Li2ZnAl2O5 in No. 4 | DFT-r2SCAN | lowest optical phonon frequency ω_opt(Γ): 130 cm-1 | frequency of the highest optical mode at the Γ point (LO–TO splitting included): 912 cm-1
Ta2MoH2 in No. 5 | DFT-PBEsol | crystallographic density D_x: 13.70 g/cc | electronic DOS g(E_F): 0.32 per eV per atom
Li2Se2 (lithium diselenide) in No. 194, temperature: 300, grain: 50 | Boltzmann equation in r2SCAN+rVV10 | r2SCAN BTE mode-averaged phonon linewidth normalized by frequency at 300 K: 17.5 %
K2BaSnTe4 in No. 121 | an independent-particle absorption spectrum (r2SCAN+rVV10, shifted to HSE06's gap) | birefringence Δn at 589 nm: 0.025 | 589 nm refractive index: 2.99 | calculated offset of the absorption edge above E_g: 0.71 eV
ErSc3O6 in No. 206 | r2SCAN, of the electrons alone, at long wavelengths | real part of the refractive index: 2.037 | refractive index anisotropy (Δn): 0.000
AlAsF6 in No. 148 | DFT-r2SCAN | net spin moment: 0.00 μB/atom
Cs2TeSe4 in No. 12 | r2SCAN+rVV10 | crystallographic density D_x: 4.79 g/cc | formation energy with respect to competing phases: -24 meV per atom | cohesive energy: 2.90 eV atom⁻¹
Al2Ge2Te5 in No. 164 | r2SCAN+rVV10 | crystallographic density D_x: 5.13 g/cc | formation energy with respect to competing phases: 56 meV per atom | cohesive energy: 3.39 eV atom⁻¹
Rb2CaH4 in No. 139 | r2SCAN+rVV10 | mean atomic volume: 20.8 A^3/atom; vs measured: volume = 21.57 Å³/atom (diffraction)
ScTeI in No. 59 | DD-r2SCANH with spin-orbit coupling | difference between the lowest direct and fundamental band gaps (E_dir − E_g) in DD-r2SCANH: 0.07 eV
beta-AgI in P63mc | r2SCAN+rVV10 | crystallographic density D_x: 5.63 g/cc | cohesive energy: 2.56 eV atom⁻¹; vs measured: density = 5.683 g/cm³ (iodargyrite, X-ray); AgI (phase not stated): cohesive energy = 2.3 eV per atom
InSeI in Pnma | an optimally tuned hybrid (PBE-based, with a spin-orbit correction) | calculated energy difference ΔE_g between the smallest direct and fundamental band gaps using the optimally tuned (OT) hybrid: 0.00 eV
Li2SmCuAs2 in No. 156 | DFT-r2SCAN | mean atomic volume: 17.2 A^3/atom
PbZnGeSe4 in No. 23, carriers: electrons | a calculation of masses (PBEsol's bands fitted to HSE06's, with spin-orbit coupling) | HSE06 conduction-band effective mass in the light-mass direction: 0.22 m_e | maximum eigenvalue of the electron effective mass tensor at the HSE06 level: 0.29 m_e | conduction-band DOS effective mass from HSE06: 0.23 m_e | assured electron DOS mass m_de calculated with the HSE06 hybrid functional: 0.23 m_e | electron complexity factor (HSE06): 0.9 | assured Fermi surface complexity factor for electrons from HSE06: 0.9
CaCu2Si2 in No. 139 | PET-OMAD, Reuss's bound at 300 K (on a structure that the potential relaxed and DFT didn't) | MLFF Reuss bound on the bulk modulus at T = 300 K: 82 GPa; vs measured: bulk modulus = 93 GPa
Sr3MgTiN4 in Pnna | DFT-HSE06 | calculated band gap: 2.80 eV